Calculated properties

With GGA-PBEsol, we obtain for tetragonal lithium indate (LiInO2) [I4_1/amd] (biaxially strained by -1.2% in the (001) plane) a unit cell dimension a of 4.287 angstrom, a c-axis length of 9.468 angstrom, a D_calc of 5.869 g/cm³, an average nearest-neighbour interatomic distance of 2.150 angstrom, a shortest bond length from O to its first coordination sphere of 2.150 angstrom and a largest O–ligand distance in the first coordination shell of 2.196 angstrom. Measurements on unstrained LiInO2 (tetragonal, α-LiFeO2 type, I41/amd) find a = 4.316, c = 9.347 Å (X-ray diffraction).
Calculations on rhombohedral Hf3Na2Cl8 [R3m] (biaxially strained by +3% in the (11-20) plane) with r²SCAN yield a unit cell dimension a of 7.184 angstrom, a c-axis length of 21.34 angstrom, a D_calc of 4.624 g/cm³, an average nearest-neighbour interatomic distance of 2.620 angstrom, a shortest bond length from Cl to its first coordination sphere of 2.526 angstrom and a largest Cl–ligand distance in the first coordination shell of 2.901 angstrom.
Calculations on monoclinic Ga4PAs3 [Pm] with GGA-PBEsol yield a unit cell dimension a of 6.508 angstrom, a b lattice parameter of 3.950 angstrom, a c-axis length of 6.838 angstrom, a D_calc of 5.050 g/cm³, an average nearest-neighbour interatomic distance of 2.403 angstrom and a conventional-cell β of 90.00 degrees.
Calculations on orthorhombic Nb3TaCN3 [Pmm2] with GGA-PBEsol yield a unit cell dimension a of 2.853 angstrom, a b lattice parameter of 2.959 angstrom, a c-axis length of 10.22 angstrom, a D_calc of 9.886 g/cm³, an average nearest-neighbour interatomic distance of 2.210 angstrom and a shortest bond length from N to its first coordination sphere of 2.198 angstrom.
With GGA-PBE, we obtain for monoclinic Al4GaBN6 [Cm] (at 3 GPa) a unit cell dimension a of 11.21 angstrom, a b lattice parameter of 3.050 angstrom, a c-axis length of 7.178 angstrom, a D_calc of 3.815 g/cm³, an average nearest-neighbour interatomic distance of 1.789 angstrom and a shortest bond length from N to its first coordination sphere of 1.574 angstrom.
With GGA-PBEsol, we obtain for orthorhombic TiSi3O8 [Cmmm] a unit cell dimension a of 6.026 angstrom, a b lattice parameter of 6.121 angstrom, a c-axis length of 5.519 angstrom, a D_calc of 4.243 g/cm³ and an average nearest-neighbour interatomic distance of 1.794 angstrom.
With GGA-PBE, we obtain for Cs2HfCl6 [Fm-3m] a unit cell dimension a of 10.72 angstrom, a D_calc of 3.537 g/cm³ and an average nearest-neighbour interatomic distance of 2.761 angstrom. In the lab, Cs2HfCl6 (Fm-3m) shows a = 10.299 Å (12 K, powder X-ray diffraction) and a density of 3.9 g/cm³ (single crystal).
Calculations on tetragonal MnBaSb2 [I4/mmm] (biaxially strained by -1% in the (001) plane) with GGA-PBE yield a unit cell dimension a of 4.415 angstrom, a c-axis length of 24.75 angstrom, a D_calc of 6.000 g/cm³, an average nearest-neighbour interatomic distance of 3.037 angstrom, a shortest bond length from Sb to its first coordination sphere of 2.728 angstrom and a largest Sb–ligand distance in the first coordination shell of 3.122 angstrom. In experiments on unstrained MnBaSb2 (I4/mmm), a = 4.53, c = 24.34 Å (diffraction).
Calculations on CaCuO2 [P4/mmm] with GGA-PBEsol yield a unit cell dimension a of 3.824 angstrom, a c-axis length of 3.153 angstrom, a D_calc of 4.883 g/cm³ and an average nearest-neighbour interatomic distance of 2.054 angstrom. Experiment gives it a = 3.85, c = 3.16 Å (tetragonal).
Calculations on trigonal Ge3Si [P-3m1] (-0.8% [0001] uniaxial strain) with GGA-PBE yield a unit cell dimension a of 4.016 angstrom, a c-axis length of 13.07 angstrom, a D_calc of 4.474 g/cm³, an average nearest-neighbour interatomic distance of 2.447 angstrom, a shortest bond length from Ge to its first coordination sphere of 2.437 angstrom and a largest Ge–ligand distance in the first coordination shell of 2.482 angstrom.
With GGA-PBEsol, we obtain for tetragonal GaSc4YN6 [P4mm] (at 9 GPa) a unit cell dimension a of 3.148 angstrom, a c-axis length of 13.44 angstrom, a D_calc of 5.268 g/cm³, an average nearest-neighbour interatomic distance of 2.141 angstrom, a shortest bond length from Ga to its first coordination sphere of 2.024 angstrom and a largest Ga–ligand distance in the first coordination shell of 2.228 angstrom.
Calculations on Sb2TiAlO6 [Pmm2] (at 5 GPa) with GGA-PBEsol yield a unit cell dimension a of 3.667 angstrom, a b lattice parameter of 7.343 angstrom, a c-axis length of 4.281 angstrom, a D_calc of 5.968 g/cm³, an average nearest-neighbour interatomic distance of 1.901 angstrom and a shortest bond length from Al to its first coordination sphere of 1.766 angstrom.